Formula & Symmetry & measured & Functional & Average volume per atom [Å^3/atom] \\
\hline
IrRu3NaO8 & Cm & - & r²SCAN & 11.1 \\
InCuBaP2 & I-4m2 & - & r²SCAN+rVV10 & 22.1 \\
CaLi3AsTe & Pmc21 & - & r²SCAN & 21.2 \\
NaSbSe2 & P21/c & - & r²SCAN & 27.2 \\
Al2VO6H3 & Pnma & - & r²SCAN+U+rVV10 & 7.7 \\
CrBe2LiO4 & P3m1 & - & r²SCAN+U & 7.8 \\
MnO2 & P42/m & MnO2 (P42/mnm): volume = 9.21 Å³/atom (diffraction) & r²SCAN+U & 13.9 \\
NiLi2O3 & C2/m & - & r²SCAN+U & 7.9 \\
LiO3 & P42nm & LiO3 (Imm2): volume = 9.78 Å³/atom (diffraction) & r²SCAN & 11.2 \\
PtNa & P63/mmc & - & r²SCAN & 19.1 \\
Ni3Hf & R-3m & - & r²SCAN & 12.6 \\
BiBaO2Cl & Cmcm & - & r²SCAN & 22.1 \\